Calculated properties

| Formula | Symmetry | Case | Functional | Cell volume per atom [Å^3/atom] | measured |
|---|---|---|---|---|---|
| zinc-blende indium phosphide | F$\bar{4}$3m | ε_[110] = -2%, uniaxial | GFN1-xTB (tight binding) | 26.5 | unstrained InP (F-43m): volume = 25.03 Å³/atom (diffraction) |
| Y$_{3}$ScIn$_{2}$N$_{6}$ (yttrium scandium indium nitride) | Pmmm | - | r2SCAN meta-GGA | 13.6 | - |
| WC-type TaC | P-6m2 | - | PET-OMAD-S (machine-learned potential) | 11.3 | TaC (Fm-3m): volume = 11.04 Å³/atom (diffraction) |
| ordered CdS$_{0.5}$Se$_{0.5}$ | R$\bar{3}$m | - | optB88-vdW | 22.6 | - |
| pyrochlore Bi2Sn2O7 | Fd-3m | - | DFT (PBEsol) | 13.6 | - |
| MoRuN | I-4m2 | at 12 GPa | r2SCAN meta-GGA | 11.3 | - |
| ordered Cd$_{0.5}$Zn$_{0.5}$O | P$\bar{6}$m2 | - | DFT (PBE) | 14.1 | - |
| La$_{2}$SnN$_{2}$S$_{2}$ | P$\bar{6}$m2 | - | r2SCAN meta-GGA | 20.5 | - |